DFT results

compound; symmetry; system; theory; remark; result; lab value
PbZnTe2; R3m; sheet, 3 layers; N12; doubtful; conduction band minimum below the vacuum level 4.11 eV; -
RuSnPb; Ima2; -; HISS; -; incompressibility 127 GPa; -
MgAu7Al2; Fmmm; Ag substitutional on Au (Ag_Au) (11-fold site), 1-in-21 replacement; r²SCAN; -; density of states N(E) averaged over approximately E_F ± 0.4 eV 0.282 states/eV per atom; -
CrIr7; Fm-3m; -; LDA; -; "density of states N(E) averaged over approximately E_F ± 0.4 eV 0.913 states/eV per atom; spin polarisation of the electronic states near the Fermi level 9.23 %; maximum local spin moment 1.165 μ_B"; -
BaMnIrAs2; I-4m2; (100) face, 7.9 Å thick; HSE06; "not the ground state; doubtful"; spin polarisation of the electronic states near the Fermi level 10.70 %; -
Ba2TiMoO6; I4/mmm; neutral missing Ba atom (v_Ba), 30-atom supercell, referenced to the pure elements; PBEsol; -; ΔE_f 4.45 eV; -
Cs2ZrCl4Br2; C2/m; -; vdW-DF-C09; -; "theoretical largest energy gap near the Fermi level 3.089 eV; theoretical gap between the highest occupied and lowest unoccupied levels 3.089 eV"; -
Ti2Sn3S8Se2; P3m1; -; HSE06+D3(BJ); -; "theoretical largest energy gap near the Fermi level 0.658 eV; theoretical gap between the highest occupied and lowest unoccupied levels 0.658 eV"; -
HfSi2C3; P3m1; -; PBEsol; -; "theoretical largest energy gap near the Fermi level 0.885 eV; theoretical gap between the highest occupied and lowest unoccupied levels 0.885 eV"; -
Ni3Sn-type La3Al; P63/mmc; (0001) surface, 8.1 Å film; PBEsol; -; specific surface energy 0.93 J m⁻²; -
Nb5Ge; Cmmm; (010) face, 20.3 Å thick; r²SCAN; -; density of states N(E) averaged over approximately E_F ± 0.2 eV 0.933 states/eV per atom; -
Al5P2As2Sb; Cm; -; PBEsol; -; "longitudinal wave velocity of the polycrystalline aggregate 6.067 km s⁻¹; polycrystalline transverse sound velocity 3.393 km s⁻¹; elastic Debye temperature θ_D 395.8 K"; -
Ca3Mg3In2Ga; P-62m; (10-10) face, 20.6 Å thick; r²SCAN; -; theoretical energy band gap 0.00 eV; -
WNbS4; P-6m2; neutral missing W atom (v_W), 24-atom simulation cell; r2SCAN+D3(BJ); -; density of states N(E) averaged over approximately E_F ± 0.4 eV 0.611 states/eV per atom; -
θ-TaN; P-6m2; H substitutional on N (H_N), 25% H doping; rev-vdW-DF2; -; density of states N(E) averaged over approximately E_F ± 0.4 eV 0.342 states/eV per atom; -
MgAu2AgAl2; P-3m1; (10-10) face, 11.6 Å thick; N12; -; specific surface energy 1.30 J m⁻²; -
InBi3S2SeTe3; Imm2; -; MACE-MPA-0 (machine-learned potential); -; volume per atom 30.2 Å^3/atom; -
AlSe; Cm; -; MACE-MPA-0+D3(BJ) (machine-learned potential); -; "elastic stiffness constant C44 13.50 GPa; Hill-averaged Poisson ratio 0.270"; -
Fe3Sn; -; (10-10) film, about 9 Å thick; PBEsol+DMFT; -; "largest long-lived d-shell local moment in the paramagnetic state 2.228 μ_B; largest equal-time local magnetic moment of any d shell 2.559 μ_B"; -
TiMoCoAl; F-43m; W substitutional on Mo (W_Mo), 1-in-8 replacement; r²SCAN; -; substitution energy 0.28 eV; -
Al4InP2Sb3; Imm2; -; r²SCAN; -; "hole eff. mass (directional harmonic avg.) 0.232 m0; mixing energy relative to In5P2Sb3 and Al5P2Sb3 in the Imm2 structure 13.26 meV/atom"; -
MgZnHg4Se6; Cm; -; r²SCAN; -; volume per atom 27.8 Å^3/atom; -
Ti2MoCu; Fm-3m; neutral antisite Mo on the Ti sublattice (Mo_Ti), 32-atom simulation cell; r²SCAN; -; "average outward movement of the atoms coordinating the defect site -0.005 Å; largest atomic shift in the host crystal 0.036 Å"; -
MgTa2O6; P42/mnm; Mo substitutional on Mg (Mo_Mg), 1-in-4 replacement; EV93; -; total magnetic moment per cell 2.002 μ_B; -
ZrAu2Al; Fm-3m; -; optPBE-vdW; doubtful; density of states N(E) averaged over approximately E_F ± 0.2 eV 0.350 states/eV per atom; -
Co2C; Pnnm; -; HSE06; -; volume per atom 8.6 Å^3/atom; volume 9.38 Å³/atom (diffraction)
La2FeGaC; P4/mmm; -; r²SCAN; -; "elastic stiffness constant C13 12.61 GPa; elastic stiffness constant C33 126.2 GPa; elastic stiffness constant C44 32.83 GPa; maximum local spin moment 2.024 μ_B; Hill-averaged Poisson ratio 0.242; longitudinal wave velocity of the polycrystalline aggregate 4.064 km s⁻¹"; -
Zr2RuZn3; R-3m; neutral antisite Zr on the Ru sublattice (Zr_Ru), 24-atom simulation cell; PBEsol; -; density of states N(E) averaged over approximately E_F ± 0.4 eV 0.837 states/eV per atom; -
Ru2CoNi; P-6m2; -; LDA; -; "density of states N(E) averaged over approximately E_F ± 0.2 eV 1.190 states/eV per atom; Fermi-surface average of v_F 3.186 10⁵ m/s; spin polarisation of the electronic states near the Fermi level 7.38 %; maximum local spin moment 0.731 μ_B"; -
Cs2Li2TiSe4; C222; -; PBEsol; -; "hole eff. mass (directional harmonic avg.) 0.940 m0; median of the optical transition energies 5.304 eV"; -
trigonal Na3InCl6; P-31c; Te substituting for Cl, 1 in 24; PBEsol; -; "total magnetic moment per cell 1 μ_B; maximum local spin moment 0.534 μ_B"; -
Ca5InGa2; Fmmm; neutral In interstitial, 32-atom cell; r²SCAN; -; largest atomic shift in the host crystal 0.508 Å; -